Crystal; Symmetry; Case; Method; Remark; Result; measured
Nb2Fe3Co; R-3m; -; r2SCAN; -; "shear modulus 91.0 GPa; Young's modulus 233 GPa; Poisson ratio 0.28; density 8.38 g/cm³; hydrostatic bulk modulus 177 GPa; universal anisotropy index 0.07"; -
CuMg30ZnO32; P4/mmm; -; r2SCAN+U; -; formation energy -2.93 eV per atom; -
cotunnite-type BaF2; -; -; r2SCAN; -; "gap slope with pressure 21.7 meV/GPa; theoretical gap slope with log volume -1.30 eV; theoretical least direct gap slope with log volume -1.30 eV; hydrostatic bulk modulus 59.9 GPa"; bulk modulus = 51 GPa (powder, X-ray diffraction in helium)
MnSn2S3; Pnma; -; r2SCAN+rVV10; -; "electron mass (along b) 0.33 m_e; electron mass (along a) 0.35 m_e; electron mass (along c) 1.2 m_e"; -
Ca3Ir4Si4; Immm; -; r2SCAN; -; "nearest neighbours (Ir–Si) 2.33 Å; nearest neighbours (Ca–Ir) 3.09 Å; nearest neighbours (Ca–Si) 3.12 Å"; -
Rb3CdNi2F9; P-3m1; -; HSE06; -; theoretical band gap 6.02 eV; -
Rh4Ir4Pt; I4/mmm; 193Ir Mössbauer spectrum; r2SCAN; -; isomer shift against Ir metal (Ir) 0.28 mm/s; -
MgCoSb; P4/nmm; -; r2SCAN; -; magnetic moment 0.00 μB per atom; -
Zr6MoTe2; P-62m; -; r2SCAN; -; "electrons per atom (filled shells, Zr 4d) 3.2; band centre from the Fermi level (filled shells, Zr 4d) -1.88 eV; electrons per atom (filled shells, Mo 4d) 5.4; band centre from the Fermi level (filled shells, Mo 4d) -2.03 eV; electrons per atom (filled shells, Te 5s) 1.6; band centre from the Fermi level (filled shells, Te 5s) -13.16 eV"; -
Sc2HfFe9; R-3m; -; r2SCAN; -; "shear modulus 75.1 GPa; Young's modulus 190 GPa; Poisson ratio 0.27; density 7.57 g/cm³; hydrostatic bulk modulus 135 GPa; universal anisotropy index 0.10"; -
K3Tb2DyO6; C2/m; -; r2SCAN; 4f levels left out; "energy above hull 0.0 meV/atom; density 5.94 g/cm³"; -
NaNbO3; Pmn2_1; -; r2SCAN; -; formation energy -2.74 eV per atom; NaNbO3 (Pbcm): formation enthalpy = -1315.9 kJ/mol (298 K)
HfZrNi2Cu2In2; P-4m2; -; r2SCAN; -; "colour CIELAB (L*) 70; colour CIELAB (a*) 5; colour CIELAB (b*) -1; colour CIELAB (C*) 5"; -
Ba2YAg3Bi4; P-4m2; -; r2SCAN+rVV10; -; "reflectance (450 nm) 45 %; reflectance (550 nm) 38 %; reflectance (633 nm) 40 %; reflectance (650 nm) 40 %"; -
CsBiP2S6; P2_1; -; r2SCAN+rVV10; -; elastic constant (C46) 1.6 GPa; -
MoO2ICl; Cc; -; HSE06; -; "theoretical least direct gap 1.22 eV; theoretical band gap with spin-orbit coupling 1.03 eV; theoretical least direct gap with spin-orbit coupling 1.03 eV"; -